Computed values

rhombohedral AgSbTe2 (R-3m, No. 166) by r²SCAN → DOS near EF (about ±0.2 eV) 0.214 states/eV per atom, average vF 5.682 10⁵ m/s, polycrystalline shear modulus in the Voigt-Reuss-Hill approximation 19.54 GPa, polycrystalline Young's modulus (Hill) 52.26 GPa, relative energy vs. the Cmmm polymorph -101.2 meV/atom, polycrystalline Poisson's ratio ν (Hill average) 0.337
tetragonal Mg4HgS5 (I-4, No. 82) by HSE12 → calculated min. direct gap 3.775 eV
orthorhombic CoIn4 (Ibam, No. 72), at the lattice parameters of Mg4Co by HSE12 (remark: doubtful) → DOS near EF (about ±0.2 eV) 0.298 states/eV per atom, electron spin polarization in an energy window around EF -3.95 %, largest single-site spin moment (m_max) 1.720 μ_B
trigonal BiMgRaH (P3m1, No. 156) by SCAN+rVV10 → hole effective mass (harmonic mean over directions) 0.313 mₑ
rhombohedral Ag4Nb (R-3m, No. 166) by HSE → formation enthalpy 0.1 eV per atom
Rb2K2CdBi2 (R-3m), +1% biaxial strain in the (10-10) plane by r²SCAN → volume 50 A^3/atom
tetragonal Bi2OS2 (P4/nmm, No. 129) by rVV10 → hole effective mass (harmonic mean over directions) 0.239 mₑ, polycrystalline shear modulus in the Voigt-Reuss-Hill approximation 26.51 GPa, polycrystalline Young's modulus (Hill) 70.05 GPa, C11 129.5 GPa, C12 68.25 GPa
SrB6 (Pm-3m) by WC → calculated E_gap 0.0 eV [experiment: band gap 1.15 eV (cubic hexaboride, single crystal, ARPES)]
Sc6Ru4FeCo (P4/mmm), +2% uniaxial strain along [100] by r²SCAN → net spin moment 0.2 μ_B/atom
H4PbAsCl3 (R3) by GGA-PBEsol → volume 20 A^3/atom
hexagonal CoMnGe (P63/mmc, No. 194), -1.5% [11-20] uniaxial strain by HSE → calculated E_gap 0.0 eV
SiTe2 (I4/mcm) by HSE → volume 26 A^3/atom
tetragonal Sn2LaKO6 (P4/mmm, No. 123), +1.2% [100] uniaxial strain by SCAN → calculated min. direct gap 2.707 eV
monoclinic Pb3Cd2ZnV (C2/m, No. 12) by GGA-PBEsol (remark: not the ground state) → net spin moment 0.3 μ_B/atom
Sr2Ni3Sb4 (P-4m2) by GGA-PBEsol → volume 22 A^3/atom
tetragonal ScB4As5 (I-4, No. 82) by GFN1-xTB (tight binding) → hole effective mass (harmonic mean over directions) 0.392 mₑ, polycrystalline shear modulus in the Voigt-Reuss-Hill approximation 32.02 GPa, polycrystalline Young's modulus (Hill) 89.41 GPa, C11 164.1 GPa, C12 133.4 GPa
monoclinic AuAg2Sb4 (C2/m, No. 12), at the lattice parameters of Ag2AuIn4 by GGA-PBEsol → DOS near EF (about ±0.2 eV) 0.459 states/eV per atom
cubic MnSi (Pm-3m, No. 221) by PET-OMat-S (machine-learned potential) → longitudinal wave velocity of the polycrystalline aggregate 6.472 km s⁻¹, transverse sound velocity vt of the polycrystalline aggregate 2.952 km s⁻¹, ΘD (elastic) 444.8 K [experiment: MnSi (phase not stated): Debye temperature 660 K (from elastic constants, calculated from measured elastic constants)]
orthorhombic Ni4PtMn (Cmmm, No. 65) by PET-OMat-S (machine-learned potential) → frequency of the lowest Γ-point optical mode (negative values denote imaginary frequencies) 135.0 1/cm
tetragonal FeV2 (I4/mmm, No. 139) by LDA → volume 11 A^3/atom
L12 GaPt3 (Pm-3m, No. 221) by rVV10 → DOS near EF (about ±0.2 eV) 0.640 states/eV per atom, average vF 3.473 10⁵ m/s
Ag2InGaO4 (P-3m1) by r²SCAN → calculated min. direct gap 1.696 eV
4H-Ge (P63/mmc) by GGA-PBEsol → volume 23 A^3/atom [experiment: Ge (Fd-3m): volume 22.63 Å³/atom (diffraction)]
α-FeBiO3, +2% biaxial strain parallel to (11-20) by HISS (remark: doubtful: the k-points may have missed a band edge, or a crossing of bands) → calculated E_gap 4.4 eV
S (P3221), at 0.5 GPa by HSE06+D3 → calculated min. direct gap 3.519 eV, hole effective mass (harmonic mean over directions) 1.547 mₑ
rhombohedral PbCO3 (R32, No. 155) by RS-DDH → calculated min. direct gap 5.845 eV [experiment: PbCO3 (Pnma): band gap 4.4 eV]
monoclinic AlLa4SiNO8 (P21/c, No. 14) by r²SCAN → incompressibility 120 GPa
cubic AgNiMg2 (Fm-3m, No. 225) by LDA → volume 15 A^3/atom
rhombohedral Ga4C3 (R-3m, No. 166), at the lattice parameters of Al4C3 by r²SCAN → mean nearest-neighbor separation 1.957 Å, avg. NN distance at the Ga site (4 neighbors) 2.058 Å
hexagonal AlNiPdZr (P-6m2, No. 187) by RPA@r2SCAN → formation enthalpy -0.7 eV per atom
tetragonal GaFeO4 (I41md, No. 109), +1.6% biaxial strain parallel to (001) by CHGNet 0.3.0 (machine-learned potential) → elastic strain energy 2.579 meV/atom, mean in-plane normal stress in the tension-positive convention 2.443 GPa
Ba2TiRuO6 (I4/mmm) by HSE → net spin moment 0.2 μ_B/atom